DFT results

We ran DFT (r2SCAN) on Ni3Y7 [P63mc] (remark: metallic, and in good metals electrons carry most of the heat) and found that its Pugh's ductility index (B/G) is 3.31, its longitudinal sound velocity vL is 3.84 km s⁻¹, its transverse elastic wave velocity vt is 1.78 km s⁻¹, its mean sound speed is 2.01 km s⁻¹, its Debye temperature TD is 203 K and its minimum lattice thermal conductivity is 0.48 W/m·K.

We ran r²SCAN+rVV10 on aluminum antimonide (AlSb) [F-43m] and found that its Pugh's ductility index (B/G) is 1.78, its longitudinal sound velocity vL is 4.87 km s⁻¹, its transverse elastic wave velocity vt is 2.76 km s⁻¹, its mean sound speed is 3.07 km s⁻¹, its Debye temperature TD is 297 K and its minimum lattice thermal conductivity is 0.61 W/m·K. In experiments on AlSb (F-43m), the longitudinal speed of sound is 4.91 km/s, the transverse speed of sound is 2.84 km/s and the Debye temperature is 292 K (referred to 0 K).

We ran DFT (r2SCAN) on Sr5Zr3F22 [P21212] and found that its Pugh's ductility index (B/G) is 2.24, its longitudinal sound velocity vL is 5.20 km s⁻¹, its transverse elastic wave velocity vt is 2.75 km s⁻¹, its mean sound speed is 3.07 km s⁻¹, its Debye temperature TD is 384 K and its minimum lattice thermal conductivity is 1.0 W/m·K.

We ran DFT (r2SCAN) on copper germanate (CuGeO3) [R-3] and found that its Pugh's ductility index (B/G) is 2.94, its longitudinal sound velocity vL is 5.48 km s⁻¹, its transverse elastic wave velocity vt is 2.65 km s⁻¹, its mean sound speed is 2.98 km s⁻¹, its Debye temperature TD is 345 K and its minimum lattice thermal conductivity is 0.91 W/m·K.

We ran DFT (r2SCAN) on strontium thiogallate (SrGa2S4) [Cccm] and found that its Pugh's ductility index (B/G) is 1.61, its longitudinal sound velocity vL is 4.50 km s⁻¹, its transverse elastic wave velocity vt is 2.63 km s⁻¹, its mean sound speed is 2.91 km s⁻¹, its Debye temperature TD is 301 K and its minimum lattice thermal conductivity is 0.65 W/m·K.

When Pt6Ca2Si3 [P-62m] is calculated with DFT (r2SCAN) (remark: metallic, and in good metals electrons carry most of the heat), the Pugh's ductility index (B/G) is 3.12, the longitudinal sound velocity vL is 4.28 km s⁻¹, the transverse elastic wave velocity vt is 2.03 km s⁻¹, the mean sound speed is 2.28 km s⁻¹, the Debye temperature TD is 261 K and the minimum lattice thermal conductivity is 0.69 W/m·K.

When Cu2PtPd [Cmmm] is calculated with DFT (r2SCAN) (remark: metallic, and in good metals electrons carry most of the heat), the Pugh's ductility index (B/G) is 3.48, the longitudinal sound velocity vL is 4.50 km s⁻¹, the transverse elastic wave velocity vt is 2.05 km s⁻¹, the mean sound speed is 2.31 km s⁻¹, the Debye temperature TD is 290 K and the minimum lattice thermal conductivity is 0.85 W/m·K.

We ran r²SCAN+U on MgNi3P4O14 [P21/c] and found that its Pugh's ductility index (B/G) is 2.03, its longitudinal sound velocity vL is 7.03 km s⁻¹, its transverse elastic wave velocity vt is 3.83 km s⁻¹, its mean sound speed is 4.28 km s⁻¹, its Debye temperature TD is 582 K and its minimum lattice thermal conductivity is 1.7 W/m·K.

We ran DFT (r2SCAN) on Pt9RhV2 [P4/mmm] (remark: metallic, and in good metals electrons carry most of the heat) and found that its Pugh's ductility index (B/G) is 2.39, its longitudinal sound velocity vL is 4.64 km s⁻¹, its transverse elastic wave velocity vt is 2.41 km s⁻¹, its mean sound speed is 2.69 km s⁻¹, its Debye temperature TD is 327 K and its minimum lattice thermal conductivity is 0.87 W/m·K.

When AgZnAl4 [C2/m] is calculated with DFT (r2SCAN) (remark: metallic, and in good metals electrons carry most of the heat), the Pugh's ductility index (B/G) is 2.44, the longitudinal sound velocity vL is 5.49 km s⁻¹, the transverse elastic wave velocity vt is 2.83 km s⁻¹, the mean sound speed is 3.17 km s⁻¹, the Debye temperature TD is 375 K and the minimum lattice thermal conductivity is 0.98 W/m·K.

We ran r²SCAN+rVV10 on Sn3CaTe4 [I4/mmm] and found that its Pugh's ductility index (B/G) is 1.66, its longitudinal sound velocity vL is 3.74 km s⁻¹, its transverse elastic wave velocity vt is 2.16 km s⁻¹, its mean sound speed is 2.40 km s⁻¹, its Debye temperature TD is 225 K and its minimum lattice thermal conductivity is 0.45 W/m·K.

We ran DFT (r2SCAN) on Mg3Hf2NbN6 [C2/m] (remark: metallic, and in good metals electrons carry most of the heat) and found that its Pugh's ductility index (B/G) is 1.37, its longitudinal sound velocity vL is 7.26 km s⁻¹, its transverse elastic wave velocity vt is 4.42 km s⁻¹, its mean sound speed is 4.88 km s⁻¹, its Debye temperature TD is 655 K and its minimum lattice thermal conductivity is 1.8 W/m·K.

When MoBa2N3 [P-1] is calculated with DFT (r2SCAN), the Pugh's ductility index (B/G) is 2.44, the longitudinal sound velocity vL is 4.55 km s⁻¹, the transverse elastic wave velocity vt is 2.34 km s⁻¹, the mean sound speed is 2.62 km s⁻¹, the Debye temperature TD is 290 K and the minimum lattice thermal conductivity is 0.71 W/m·K.

We ran DFT (r2SCAN) on gadolinium zirconate pyrochlore and found that its Pugh's ductility index (B/G) is 1.86, its longitudinal sound velocity vL is 6.66 km s⁻¹, its transverse elastic wave velocity vt is 3.73 km s⁻¹, its mean sound speed is 4.15 km s⁻¹, its Debye temperature TD is 520 K and its minimum lattice thermal conductivity is 1.4 W/m·K. Experimentally, it has a Debye temperature of 513.3 K (from elastic constants, ultrasonic pulse-echo). Experimentally, Gd2Zr2O7 (alloy, Fm-3m) has a longitudinal speed of sound of 6.026 km/s (98.25% dense, ultrasonic reflection), a transverse speed of sound of 3.371 km/s (98.25% dense, ultrasonic reflection) and a mean speed of sound of 3.752 km/s (98.25% dense, ultrasonic reflection).

We ran DFT (r2SCAN) on Pt3TlO4 [Fm-3m] and found that its Pugh's ductility index (B/G) is 3.76, its longitudinal sound velocity vL is 4.41 km s⁻¹, its transverse elastic wave velocity vt is 1.96 km s⁻¹, its mean sound speed is 2.21 km s⁻¹, its Debye temperature TD is 271 K and its minimum lattice thermal conductivity is 0.79 W/m·K.

We ran DFT (r2SCAN) on Ga2Ni6Nd3 [Im-3m] (remark: metallic, and in good metals electrons carry most of the heat) and found that its Pugh's ductility index (B/G) is 2.19, its longitudinal sound velocity vL is 4.32 km s⁻¹, its transverse elastic wave velocity vt is 2.30 km s⁻¹, its mean sound speed is 2.57 km s⁻¹, its Debye temperature TD is 300 K and its minimum lattice thermal conductivity is 0.76 W/m·K.